Computed values

With LDA, we obtain for CuNiRh$_{2}$ [Cm] (+1.5% strain applied along the [100] axis) a volume of 12.1 Å3/atom.

With r²SCAN, we obtain for Sn$_{2}$Au$_{3}$Ni$_{3}$ [R$\bar{3}$m] (+3% (10$\bar{1}$0) biaxial strain) a calculated band gap of 0.00 eV.

With PBE, we obtain for GaAl3N4 [Cm] a conduction-band effective mass of 0.28 m_0.

Calculations on fluorite-type lutetium dihydride (+1% (111) biaxial strain) with PBE (remark: without LO-TO splitting) yield a maximum zone-center phonon frequency (no LO-TO splitting) of 1169 cm-1. In experiments on unstrained LuH2 (Fm-3m), the highest zone-centre phonon is 1200 cm⁻¹ (powder, Raman spectroscopy).

Calculations on indium vanadate [I4$_{1}$/a] (-1.5% strain applied along the [110] axis) with PBEsol yield a volume of 10.9 Å3/atom. When unstrained InVO4 (Cmcm) is measured, the volume is 13.53 Å³/atom (diffraction).

Calculations on PbPt$_{2}$YP [P4/nmm] with PBEsol yield a volume of 19.9 Å3/atom.

Calculations on an ultrathin sheet of ZrHf$_{2}$S$_{4}$Se$_{2}$ (uniaxially strained by +3.2% along a shortest lattice vector) with PBE yield an energy difference ΔE with respect to the unstrained lattice of 8.354 meV atom⁻¹ and a uniaxial stress as force per unit width (positive for tension) of 2.130 N/m.

Calculations on NbTiLaCsO$_{6}$ [F$\bar{4}$3m] with PBE yield a density of states N(E) averaged over approximately E$_{F}$ ± 0.2 eV of 0.229 states/eV per atom.

With r²SCAN, we obtain for HgBaOSe [Pm] (remark: doubtful: the gap is so narrow that the bands may be crossed or inverted) a calculated minimum vertical band gap of 0.122 eV.

Calculations on an ultrathin sheet of SnSb$_{2}$Te$_{4}$ (+1.5% equibiaxial in-plane strain) with LDA yield a VBM depth below vacuum of 5.13 eV.

Calculations on TiO2 [P42/nmc] (on the lattice of HfO2) with PBEsol yield a lowest zone-center optical phonon frequency (negative if imaginary) of -124.0 cm-1.

Calculations on ordered Sn$_{0.75}$Si$_{0.25}$O$_{2}$ [C2/m] with r²SCAN yield a calculated density of 6.482 g/cm3, an average nearest-neighbor distance of 1.899 Å, an a-axis length of 9.118 Å, a b of 6.165 Å, a cell length c of 4.668 Å and a ∠(a, c) of the conventional cell of 90.08 °.

With PBEsol, we obtain for Co2PdNi3 [P3m1] (-4.5% biaxial strain in the (0001) plane) a density of states N(E) averaged over approximately E$_{F}$ ± 0.2 eV of 1.102 states/eV per atom, a DOS spin polarization near E$_{F}$ of -69.87 %, a largest atomic spin magnetic moment of 1.696 μ_B and a mean in-plane normal stress in the tension-positive convention of -28.01 GPa.

With LDA, we obtain for rock-salt TiN [Fm-3m] (-3% biaxial strain in the (001) plane) a density of states N(E) averaged over approximately E$_{F}$ ± 0.2 eV of 0.368 states/eV per atom, a mean Fermi velocity ⟨v$_{F}$⟩ of 7.794 10⁵ m/s, an energy difference ΔE with respect to the unstrained lattice of 46.17 meV atom⁻¹ and a mean in-plane normal stress in the tension-positive convention of -28.13 GPa.

Calculations on ordered Hg$_{0.5}$Zn$_{0.5}$Se$_{0.25}$Te$_{0.75}$ [R3m] with Stillinger-Weber (force field) yield a Hill shear modulus of 17.88 GPa, a polycrystalline Young's modulus (Hill) of 47.83 GPa, a C11 of 76.46 GPa, a C12 of 37.70 GPa, a C13 of 34.39 GPa and a C33 of 75.29 GPa.

With LDA, we obtain for cubic barium fluoride [Fm$\bar{3}$m] (uniaxially strained by +1.6% along [111], zero transverse strain) a calculated band gap of 6.25 eV. Experiment gives unstrained BaF2 (Fm-3m) a band gap of 10.6 eV (probably a direct gap, at 298 K, by two-photon absorption).